## SrNi2Ge2 (I4/mmm)
PBE results
remark: doubtful: it includes the strain energy of another functional's geometry
enthalpy of formation: -0.4 eV per atom

## vacancy-ordered double perovskite Cs2PtBr6 (Fm-3m), (110) surface, 11.3 Å film
BLYP results
calculated min. direct gap: 1.339 eV
lab value: bulk Cs2PtBr6 (Fm-3m): optical gap = 1.88 eV (powder)

## AlIn₄P₅ (No. 44), (100) facet, 6.2 Å thick layer
PBE results
EA: 4.6 eV

## Sb4Se3Te3 (P-1), Sn substituting for Sb (next to 2 Se and 4 Te), 1 in 12
PET-OMat-S+D3(BJ) (machine-learned potential) results
substitution energy: -0.4 eV